First-principles data

Calculations on C₃Si₅Ge₈ (R3m, no. 160) with r²SCAN yield an energy of formation of 0.44 eV per atom.
With PET-OMAD-S (machine-learned potential), we obtain for ordered ZnS₀.₇₅Te₀.₂₅ (R3m, no. 160) an energy of formation of -0.67 eV per atom.
Calculations on SrTeF6 (C2/m) with PBEsol+D3(BJ) (remark: doubtful: it includes the strain energy of another functional's geometry) yield an energy of formation of -2.79 eV per atom.
Calculations on VAu4 (C2/m) with PET-OMat-S (machine-learned potential) yield an energy of formation of -0.03 eV per atom.
With MACE-MPA-0 (machine-learned potential), we obtain for Sr2AuN (R-3m) an energy of formation of -0.64 eV per atom.
With r²SCAN, we obtain for AgSbSn (Amm2, no. 38) an energy of formation of 0.16 eV per atom.
Calculations on Ta₂AgBr₁₂ (P-1, no. 2) with r²SCAN (remark: doubtful: it includes the strain energy of another functional's geometry) yield an energy of formation of -1.04 eV per atom.
With N12, we obtain for Ga5PAsSb3 (R3m) (remark: doubtful: it includes the strain energy of another functional's geometry) an energy of formation of -0.17 eV per atom.
Calculations on RhCu₈ (I4/mmm, no. 139) with GGA-PBEsol yield an energy of formation of 0.02 eV per atom.
Calculations on IrCu2 (C2/m) with LDA yield an energy of formation of 0.19 eV per atom.
Calculations on CsAgH2I4 (I422) with MS0 yield an energy of formation of -0.37 eV per atom.
With r²SCAN, we obtain for ZrTi₂Pt₃GeSi₂ (Cm, no. 8) an energy of formation of -1.06 eV per atom.
Calculations on Ga₂AlSb₃ (Pmm2, no. 25) with PET-OMAD-S (machine-learned potential) yield an energy of formation of -0.12 eV per atom.
Calculations on RuW₃CN₃ (Amm2, no. 38) with r²SCAN yield an energy of formation of -0.05 eV per atom.
Calculations on Ti₂GaN (R3m, no. 160) with optB88-vdW (remark: doubtful: it includes the strain energy of another functional's geometry) yield an energy of formation of -1.28 eV per atom.
Calculations on GaAl₂P₃ (Cmc2₁, no. 36) with r²SCAN yield an energy of formation of -0.67 eV per atom.
With r²SCAN, we obtain for Ti3C2Ta (P63/mmc) an energy of formation of -0.71 eV per atom.
With HSE, we obtain for ZrPdNiSn (F-43m) an energy of formation of -0.73 eV per atom.
With LDA, we obtain for ordered LiGeAs₀.₂₅P₀.₇₅ (R3m, no. 160) (remark: doubtful: it includes the strain energy of another functional's geometry) an energy of formation of -0.32 eV per atom.
With MACE-MPA-0 (machine-learned potential), we obtain for Y₂AuZn (P4/mmm, no. 123) an energy of formation of -0.62 eV per atom.
With revTPSS, we obtain for PtSn (Pnma, no. 62) (remark: doubtful: it includes the strain energy of another functional's geometry) an energy of formation of -0.58 eV per atom. When PtSn (P63/mmc) is measured, the formation enthalpy is -117.2 kJ/mol (298 K, direct calorimetry).
Calculations on CoTiO3 (R-3) with SCAN+rVV10 (remark: doubtful: it includes the strain energy of another functional's geometry) yield an energy of formation of -2.61 eV per atom. Experiment gives it a formation enthalpy of -291.5 kcal/mol (298 K).
With r²SCAN, we obtain for ordered PtSi₀.₂₅Ge₀.₇₅ (Pmm2, no. 25) an energy of formation of 0.35 eV per atom.
With LDA, we obtain for VAl (Cmmm, no. 65) (remark: doubtful: it includes the strain energy of another functional's geometry) an energy of formation of -0.20 eV per atom.
Calculations on BaGeN₂ (P4/nmm, no. 129) with LDA yield an energy of formation of -0.55 eV per atom.
With HSE, we obtain for NaZnBi (P6₃mc, no. 186) (remark: doubtful: it includes the strain energy of another functional's geometry) an energy of formation of -0.27 eV per atom.
Calculations on GaGe₂P (I-42d, no. 122) with GGA-PBEsol yield an energy of formation of -0.05 eV per atom.
Calculations on YAuO₂ (R-3m, no. 166) with GGA-PBEsol yield an energy of formation of -2.28 eV per atom.
Calculations on Sc₂MoC₂ (C2/c, no. 15) with HSE yield an energy of formation of -0.58 eV per atom.
With r²SCAN, we obtain for ZrNiZnAl (P-6m2, no. 187) an energy of formation of -0.50 eV per atom.
Calculations on V₂GaC (R3m, no. 160) with r²SCAN+SOC yield an energy of formation of -0.60 eV per atom.
Calculations on CaAlSi (Imma, no. 74) with rVV10 (remark: doubtful: it includes the strain energy of another functional's geometry) yield an energy of formation of -0.30 eV per atom.